Calculations on a sheet of WMoO6 in Amm2, no. 38 (1 layer thick) with DFT-HSE06 yield a computed energy band gap of 1.1 eV. Calculations on AgAl (11-20) in R-3m, no. 166 (10.2 Å thick) with DFT-PBE yield a WF of 4.3 eV. In the lab, CdTe (cubic, F-43m) shows an electron affinity of 4.28 eV. Calculations on cubic CdTe (110) in F-43m, no. 216 (6.8 Å thick) with HSE06@PBE yield an electron affinity (EA) of 3.4 eV. Calculations on the neutral point defect H(i) in MoIr in R-3m, no. 166 (32 atoms/cell) with DFT-PBE yield a D(E) averaged from about 0.4 eV below to about 0.4 eV above E_F of 0.801 states/eV per atom. Calculations on InGaAlP3 in P3m1 with PET-OMat-S (machine-learned potential) yield a second-order elastic constant C44 of 35.89 GPa, a Poisson's ratio (Voigt–Reuss–Hill average) of 0.262, an estimated Vickers hardness (empirical correlation) of 6.067 GPa, a longitudinal acoustic velocity (polycrystalline average) of 5.784 km/s, a polycrystalline shear wave velocity of 3.286 km/s and a θ_D^el of 384.4 K. With DFT-PBE, we obtain for Ba2SrTi3O9 in P3m1, no. 156 a directionally averaged hole effective mass (harmonic mean) of 1.414 mₑ and a formation energy referenced to the R3m phases of BaTiO3 and SrTiO3 of 5.927 meV atom⁻¹. Calculations on ZrTaCN in P3m1, no. 156 with DFT-PBE yield a D(E) averaged from about 0.4 eV below to about 0.4 eV above E_F of 0.227 states/eV per atom. Calculations on the neutral point defect Vac(Te) (next to 3 P) in a sheet of AsPTe3 (30-atom supercell, referenced to the pure elements) with DFT-r2SCAN (remark: doubtful: it includes the strain energy of another functional's geometry) yield an energy of formation of 1.6 eV. With DFT-PBEsol, we obtain for Rh4SbAs in R-3m, no. 166 a lattice parameter a of 4.117 Å and a cell parameter along the c axis of 20.20 Å. With vdW-DF2, we obtain for PtPdAuIn in Pmm2, no. 25 (remark: doubtful: it relaxed to a cell whose proportions differ from the given one's by over 8%) a D(E) averaged from about 0.2 eV below to about 0.2 eV above E_F of 0.346 states/eV per atom and a mean magnitude of the group velocity on the Fermi surface of 7.485 10⁵ m/s. With DFT-PBEsol, we obtain for Mn2ZnS3 (001) in Immm, no. 71 (10.7 Å thick) (remark: not the ground state) a D(E) averaged from about 0.2 eV below to about 0.2 eV above E_F of 0.483 states/eV per atom, a spin polarization P close to the Fermi level of -3.66 % and a max. atomic spin moment m_s of 3.900 μB. With AM05, we obtain for ScGaO3 in R3c, no. 161 a formation enthalpy of -2.7 eV/atom. Calculations on a sheet of HfTeS2 in P21/m (1 layer) with DFT (LDA) yield a computed energy band gap of 0.0 eV. With DFT-r2SCAN, we obtain for beta-Ag2Te a D(E) averaged from about 0.4 eV below to about 0.4 eV above E_F of 0.127 states/eV per atom. With DFT-PBE, we obtain for Hf2ZrTiO8 in Pm, no. 6 a computed widest band gap in the vicinity of the Fermi level of 3.025 eV and a computed E_LUMO − E_HOMO of 3.025 eV. With PBE+D3(BJ), we obtain for the neutral point defect Vac(Sb) (site 2 of 4) in Sb4STe5 in P1, no. 1 (30 atoms/cell) an average outward breathing displacement of the defect's nearest neighbours of -0.091 Å and a maximum atomic displacement in the host lattice of 0.202 Å. Calculations on the (11-20) surface of AlBAs2 in R3m (3.7 Å film) with DFT-PBE yield a specific surface energy of 0.4 J m⁻². Calculations on the point defect F(O) in pyrite-type HAlO2 (1-in-16 replacement) with DFT-r2SCAN yield a computed widest band gap in the vicinity of the Fermi level of 4.123 eV and a computed E_LUMO − E_HOMO of 0.727 eV. Calculations on PbSn4Se5 (110) in I4/mmm, no. 139 (6.0 Å thick) with DFT-PBE yield an IP of 4.0 eV. With DFT-PBE, we obtain for Ga3PAs2 in P3m1, no. 156 a computed smallest valence-to-conduction band gap at the same k-point of 1.009 eV. Calculations on Co2PdNi (110) in Pmmm, no. 47 (4.2 Å thick) with DFT-PBE yield a total magnetic moment per atom of 1.2 μB per atom. Calculations on Li2Zn2PAs in R3m with DFT (LDA) yield a directionally averaged hole effective mass (harmonic mean) of 0.146 mₑ. In the lab, Cd (P63/mmc) shows a work function of 4.1 eV (average value). Calculations on hcp Cd (0001) (15.9 Å thick) with DFT-PBEsol yield a WF of 3.7 eV. Calculations on the neutral point defect Vac(Cd) in defect chalcopyrite CdGa2Te4 (35 atoms/cell) with DFT-r2SCAN (remark: doubtful) yield a total spin magnetic moment of the cell of 0.250 μB and a max. atomic spin moment m_s of 0.032 μB. With DFT-PBE, we obtain for the neutral point defect Sb(i) in In2Al3As4Sb in Cm, no. 8 (30 atoms/cell) a maximum atomic displacement in the host lattice of 1.617 Å. Calculations on the point defect Sb(Si) in Co3NiSi8 in Pm-3m, no. 221 (1-in-16 replacement) with SCAN (remark: doubtful: it includes the strain energy of another functional's geometry) yield a substitutional energy of 1.7 eV. Calculations on a neutral Pb vacancy in A15 Nb3Pb in Pm-3n (32-atom cell) with DFT-r2SCAN yield an average outward breathing displacement of the defect's nearest neighbours of -0.075 Å and a maximum atomic displacement in the host lattice of 0.077 Å. Experiment gives Li (Im-3m) a work function of 2.9 eV. Calculations on the (110) surface of Li in Im-3m (12.1 Å film) with PBE+D3(BJ) yield a WF of 3.5 eV. With DFT-PBE, we obtain for MgCdS2 (110) in P4/mmm, no. 123 (10.6 Å thick) (remark: doubtful: it includes the strain energy of another functional's geometry) a specific surface energy of 0.3 J m⁻². With PET-MAD-S 1.6 (machine-learned potential), we obtain for GeSi2 in P3m1, no. 156 a mean atomic volume of 21 Å^3/atom. Calculations on VNbO4 (100) in I-4m2, no. 119 (5.8 Å thick) with DFT-PBE yield a computed energy band gap of 0.0 eV. Calculations on CdZn4S4Te (11-20) in R3m, no. 160 (4.0 Å thick) with DFT-PBE yield an avg. NN distance r_NN of 2.324 Å, a film thickness (nucleus to nucleus) of 3.000 Å and a minimum distance between any two atoms of 2.264 Å.